Q: What does r2SCAN+rVV10 give for KNb3O8 (Cmcm)?
A: The theoretical least direct gap is 3.22 eV.

Q: What does PBE0 give for montebrasite (LiAl(PO₄)(OH))?
A: The theoretical least direct gap is 8.73 eV.

Task: estimate the G0W0@r2SCAN result for RbPSe₆ (Pca2₁) (using the r2SCAN-rVV10 relaxed structure).
Answer: theoretical least direct gap 2.97 eV

Task: estimate the an optimally tuned hybrid with spin-orbit coupling result for Hg₃AsS₄Br (P6₃mc) (based on the r2SCAN crystal structure).
Answer: theoretical least direct gap 2.86 eV

Task: estimate the G0W0@r2SCAN result for B1 lead selenide (using the r2SCAN-rVV10 relaxed structure).
Answer: theoretical least direct gap 0.87 eV
When it is measured, the smallest direct gap is 0.29 eV (rocksalt, 300 K).

Task: estimate the LC-ωPBE result for Zn₃As₂ (zinc arsenide) (P4₂/nmc) (based on the r2SCAN crystal structure).
Answer: theoretical least direct gap 4.60 eV
When Zn3As2 (I41/acd) is measured, the band gap is 1.0 eV.

Q: What does r2SCANh give for Bi₆Cu₃S₁₀I (Pnma)?
A: The theoretical least direct gap is 1.34 eV.

Q: What does r2SCAN+D3 give for CsTbCdSe₃ (Cmcm) (remark: 4f levels left out)?
A: The theoretical least direct gap is 2.68 eV.
Experiment gives CsTbCdSe3 (Cmcm) a band gap of 2.6 eV (single crystal, (001) face).

Task: estimate the r²SCAN result for BeI₂ (beryllium iodide) (I4₁/acd).
Answer: theoretical least direct gap 4.63 eV

Q: What does HSE06+D3 give for GdCd₄O(BO₃)₃ (Cm)?
A: The theoretical least direct gap is 3.88 eV.

Task: estimate the r2SCANh result for wurtzite AlN (P63mc) (on the r2SCAN structure).
Answer: theoretical least direct gap 5.62 eV
As measured, AlN (P63mc) has a band gap of 6.0 eV (direct).

Task: estimate the G0W0@r2SCAN result for rock-salt calcium selenide (using the r2SCAN-rVV10 relaxed structure).
Answer: theoretical least direct gap 5.03 eV
Measurements on it find a smallest direct gap of 4.9 eV.

Q: What does r2SCAN0 give for ZnAs2 (P21/c)?
A: The theoretical least direct gap is 1.68 eV.
In experiments on it, the band gap is 0.92 eV.

Q: What does rVV10 give for MoF5 (C2/m)?
A: The theoretical least direct gap is 0.35 eV.

Task: estimate the LC-ωPBE result for Na₃VB₆O₁₃ (P2₁2₁2₁) (based on the r2SCAN crystal structure).
Answer: theoretical least direct gap 10.91 eV

Q: What does HSE06+D3 give for β-potassium borohydride?
A: The theoretical least direct gap is 7.37 eV.